Simulation summary

When Mg3Zn5O8 in P3m1, #156 (P3m1-type order, 25% pairs of dissimilar atoms) is calculated with GGA-PBEsol, the a-axis length is 3.257 Å, the unit-cell edge length c is 20.66 Å, the density is 4.618 g/cm³ and the average nearest-neighbour interatomic distance is 1.973 Å.
When Cs2AgGaCl6 in P4/mmm, #123 (at 3 GPa) is calculated with GGA-PBEsol, the a-axis length is 4.950 Å, the unit-cell edge length c is 9.997 Å, the density is 4.448 g/cm³, the average nearest-neighbour interatomic distance is 2.610 Å, the smallest first-neighbour distance of silver is 2.475 Å and the maximum distance from Ag to its first-shell neighbors is 2.475 Å.
We ran GGA-PBEsol on CoPd in R-3m (at 4.5 GPa) and found that its a-axis length is 2.620 Å, its unit-cell edge length c is 12.60 Å, its density is 11.00 g/cm³, its average nearest-neighbour interatomic distance is 2.588 Å, its smallest first-neighbour distance of palladium is 2.588 Å and its maximum distance from Pd to its first-shell neighbors is 2.620 Å.
We ran GGA-PBEsol on FeCoNi2 in Pmm2, #25 and found that its a-axis length is 3.481 Å, its lattice parameter b is 3.490 Å, its unit-cell edge length c is 6.968 Å, its density is 9.106 g/cm³, its average nearest-neighbour interatomic distance is 2.453 Å and its smallest first-neighbour distance of cobalt is 2.450 Å.
When NaBa6Sc in P-6m2, #187 is calculated with GGA-PBE, the a-axis length is 8.443 Å, the unit-cell edge length c is 6.875 Å, the density is 3.490 g/cm³ and the average nearest-neighbour interatomic distance is 4.138 Å.
When Ti2N2O in Cmc2_1, #36 ((010) plane strained biaxially by -1.5%) is calculated with GGA-PBEsol, the a-axis length is 9.874 Å, the lattice parameter b is 6.103 Å, the unit-cell edge length c is 5.345 Å, the density is 2.882 g/cm³, the average nearest-neighbour interatomic distance is 1.839 Å and the smallest first-neighbour distance of oxygen is 1.804 Å.
We ran GGA-PBEsol on Cd4SSeTe2 in Pm (+1.5% biaxial strain in the (001) plane) and found that its a-axis length is 7.308 Å, its lattice parameter b is 4.466 Å, its unit-cell edge length c is 7.480 Å, its density is 5.550 g/cm³, its average nearest-neighbour interatomic distance is 2.635 Å and its smallest first-neighbour distance of tellurium is 2.769 Å.
When Ba2MnSeO6 in R-3m is calculated with PBE+U, the a-axis length is 5.807 Å and the unit-cell edge length c is 28.92 Å.
We ran GGA-PBE on Ag4CuNiSn2 in Pm, #6 ((001) plane strained biaxially by -3.6%) and found that its a-axis length is 4.886 Å, its lattice parameter b is 4.479 Å, its unit-cell edge length c is 6.372 Å, its density is 9.419 g/cm³, its average nearest-neighbour interatomic distance is 2.778 Å and its smallest first-neighbour distance of nickel is 2.692 Å.
We ran GGA-PBE on HfTiN2 in Pmmn (-0.75% biaxial strain in the (001) plane) and found that its a-axis length is 3.102 Å, its lattice parameter b is 4.381 Å, its unit-cell edge length c is 6.257 Å, its density is 9.936 g/cm³, its average nearest-neighbour interatomic distance is 2.161 Å and its smallest first-neighbour distance of hafnium is 2.188 Å.
We ran GGA-PBE on In3Ga2P4As in R3m, #160 and found that its a-axis length is 4.121 Å, its unit-cell edge length c is 50.57 Å, its density is 4.572 g/cm³ and its average nearest-neighbour interatomic distance is 2.497 Å.
We ran GGA-PBE on Pd2Te2SeS in Pm, #6 and found that its a-axis length is 4.960 Å, its lattice parameter b is 3.911 Å, its unit-cell edge length c is 6.769 Å, its density is 7.321 g/cm³, its average nearest-neighbour interatomic distance is 2.571 Å and its β (conventional cell) is 90.07 deg.
We ran DFT-LDA on RbGeBr3 in Pm-3m (at 2 GPa) and found that its a-axis length is 5.238 Å, its density is 4.596 g/cm³, its average nearest-neighbour interatomic distance is 2.836 Å and its Ge-site bond length averaged over the 6 nearest neighbours is 2.619 Å.
When EuGe2-type calcium disilicide is calculated with GGA-PBEsol, the a-axis length is 3.880 Å, the unit-cell edge length c is 4.817 Å, the density is 2.545 g/cm³ and the average nearest-neighbour interatomic distance is 2.591 Å. As measured, it has a = 3.85, c = 5.2 Å (diffraction). As measured, CaSi2 (C12, R-3m) has a density of 2.5 g/cm³.
We ran GGA-PBEsol on YAlN2 in P3m1, #156 ((0001) plane strained biaxially by -1.6%) and found that its a-axis length is 3.392 Å, its unit-cell edge length c is 11.07 Å, its density is 4.333 g/cm³, its average nearest-neighbour interatomic distance is 1.997 Å, its smallest first-neighbour distance of aluminum is 1.872 Å and its maximum distance from Al to its first-shell neighbors is 2.025 Å.
We ran r2SCAN meta-GGA on RuIr3Ni2Si3 in P3m1, #156 and found that its a-axis length is 3.851 Å, its unit-cell edge length c is 9.976 Å, its density is 11.40 g/cm³, its average nearest-neighbour interatomic distance is 2.357 Å, its smallest first-neighbour distance of silicon is 2.261 Å and its maximum distance from Si to its first-shell neighbors is 2.645 Å.
When Ti2CO2 in I-4m2, #119 (at 9 GPa) is calculated with GGA-PBEsol, the a-axis length is 3.234 Å, the unit-cell edge length c is 10.73 Å, the density is 4.136 g/cm³, the average nearest-neighbour interatomic distance is 1.862 Å, the smallest first-neighbour distance of carbon is 2.010 Å and the maximum distance from C to its first-shell neighbors is 2.010 Å.
When C14 TaCo2 in P6_3/mmc, #194 is calculated with GGA-PBEsol, the a-axis length is 4.705 Å, the unit-cell edge length c is 7.678 Å, the density is 13.48 g/cm³ and the average nearest-neighbour interatomic distance is 2.476 Å. Measurements on it find a = 4.797, c = 7.827 Å (α, MgZn2 type, X-ray diffraction). Measurements on TaCo2 (α, MgZn2 type, P63/mmc) find a density of 12.73 g/cm³ (X-ray density, X-ray diffraction).
We ran GGA-PBEsol on RhCo in P-6m2, #187 ((11-20) plane strained biaxially by +0.5%) and found that its a-axis length is 2.627 Å, its unit-cell edge length c is 4.161 Å, its density is 10.85 g/cm³, its average nearest-neighbour interatomic distance is 2.573 Å, its smallest first-neighbour distance of rhodium is 2.573 Å and its maximum distance from Rh to its first-shell neighbors is 2.627 Å.
We ran GGA-PBEsol on Nb2CN in R-3m, #166 ((10-10) plane strained biaxially by +1.5%) and found that its a-axis length is 3.116 Å, its unit-cell edge length c is 15.56 Å, its density is 7.965 g/cm³, its average nearest-neighbour interatomic distance is 2.188 Å, its smallest first-neighbour distance of nitrogen is 2.269 Å and its maximum distance from N to its first-shell neighbors is 2.293 Å.
When Eu2Ni12As4P3 in P-6, #174 is calculated with PBE+U, the a-axis length is 9.317 Å and the unit-cell edge length c is 3.812 Å.
We ran GGA-PBE on In2PAs in Pmn2_1, #31 (under uniaxial strain of +1% in the [100] direction) and found that its a-axis length is 4.326 Å, its lattice parameter b is 8.584 Å, its unit-cell edge length c is 6.016 Å, its density is 4.987 g/cm³, its average nearest-neighbour interatomic distance is 2.601 Å and its smallest first-neighbour distance of indium is 2.580 Å.
We ran rVV10 on tin monoxide (SnO) in Pmn2_1, #31 and found that its a-axis length is 3.410 Å, its lattice parameter b is 5.887 Å, its unit-cell edge length c is 3.927 Å, its density is 5.676 g/cm³ and its average nearest-neighbour interatomic distance is 2.167 Å. In the lab, SnO (tetragonal, P4/nmm) shows a density of 6.45 g/cm³ (298 K).
When MoW2O9 in Cmmm is calculated with r2SCAN meta-GGA, the a-axis length is 7.383 Å, the lattice parameter b is 12.78 Å, the unit-cell edge length c is 3.795 Å, the density is 5.638 g/cm³ and the average nearest-neighbour interatomic distance is 1.898 Å.